Simulation summary

Ba4SbSn (I4mm) by r2SCAN+rVV10 => mean atomic volume 43.5 Å³/atom
Mg2NbN3 (C2/m) by DFT-HSE06 => E_f -1.09 eV/atom
Pd3Ag5 (Cmmm) by rev-vdW-DF2 => E_f -0.05 eV/atom
AsS10Ta2 (P21212) by DFT-HSE06 => in-plane ⟨m_h*⟩ (HSE06) 2.08 m0
In5P3Te3 (Pmm2) by r2SCANh => mean atomic volume 30.2 Å³/atom
matlockite (ClFPb) by DFT-HSE06 => theoretical E_g^dir 4.57 eV; vs measured: band gap = 5.2 eV (single crystal, reflection spectroscopy)
ordered chalcopyrite P2SnZn by DFT-r2SCAN => λ (r2SCAN, 0.1 holes/atom) 0.25, logarithmic average phonon frequency ω_log at 0.1 holes per atom in r2SCAN 16.6 meV, r2SCAN superconducting transition temperature from anisotropic theory with 0.1 holes per atom 0.0 K, superconducting critical temperature T_c at a hole concentration of 0.1 per atom in r2SCAN 0.0 K
hexagonal BaSe3Zr by G0W0@r2SCAN => τ_e at 2 eV (G₀W₀) 10.1 fs, mean free path for inelastic scattering of 2 eV electrons at the G0W0 level 1.9 nm, mean free path for inelastic scattering of 5 eV electrons at the G0W0 level 2.1 nm, G0W0 quasiparticle lifetime of holes 2 eV below the Fermi level 4.9 fs, hot-hole inelastic mean free path λ_h at 2 eV from one-shot GW 1.7 nm
La4SbTe7 (P-4m2) by DFT-PBEsol => ρ_calc 7.13 g/cc, E_hull (compound itself excluded from the hull) -6 meV/atom, N(E_F) 0.18 per eV per atom
Sb2Se2Te (R-3m) by r2SCAN+D3 => theoretical E_g^dir 0.61 eV
La2SrTe3 (P-3m1) by the Boltzmann equation for a metal (r2SCAN, scaled by Ziman's formula, with PBEsol's spin-orbit correction) => Ziman resistivity ρ_e-ph at T = 77 K (r²SCAN plus SOC correction, if any) 15.20 μΩ cm
beta-N4Si3 (P63/m) by DFT-HSE06 => ε_∞ 3.93, lowest zone-centre optical mode frequency 183 cm-1, wavenumber of the highest vibrational mode at the Brillouin zone center with TO–LO splitting 1155 cm-1; vs measured: electronic permittivity = 4
BaNi8P4 (I4/m) by DFT-r2SCAN => G-modulus 68 GPa, modulus of elasticity 177 GPa
HfNSc (P3m1) by DFT-r2SCAN => theoretical VBM–CBM gap 0.00 eV
Ca2CuP3Zn2 (P63/mmc) by r2SCAN+rVV10 => magnetization M 0.00 μB/atom
Co6Fe5Ga (Immm) by DFT-r2SCAN => ρ_calc 8.47 g/cc, E_hull (compound itself excluded from the hull) 0 meV/atom, cohesive energy per atom 4.78 eV/atom, N(E_F) 0.18 per eV per atom
F6ORa4(110) surface (P42/nmc) by DFT-r2SCAN (remark: may be polar) => specific surface energy 1.04 J m⁻²
Sr2Sn (Pnma) by r2SCAN+rVV10 => ρ_calc 4.33 g/cc, E_hull (compound itself excluded from the hull) -68 meV/atom, cohesive energy per atom 3.22 eV/atom; vs measured: density = 4.29 g/cm³ (NiSiTi type, X-ray diffraction)
Ti3P-type Nb3Si(100) surface by DFT-r2SCAN => specific surface energy 2.56 J m⁻²
Au2Sb2Sr (P21/m) by r2SCAN+rVV10 => B_0 74 GPa
rock-salt SrTe (Fm-3m) by DFT-HSE06 => theoretical E_g^dir 3.27 eV, theoretical fundamental gap including spin–orbit effects 2.15 eV; vs measured: smallest direct gap = 3.6 eV (optical spectroscopy)
Al5Ti4 (I4/mmm) by DFT-r2SCAN => mean atomic volume 16.0 Å³/atom
MgWIr2 (P4/mmm) by DFT-r2SCAN => G-modulus 131 GPa, modulus of elasticity 325 GPa
Tb4RhIn (F-43m) by DFT-r2SCAN (remark: 4f moments left out) => magnetization M 0.00 μB/atom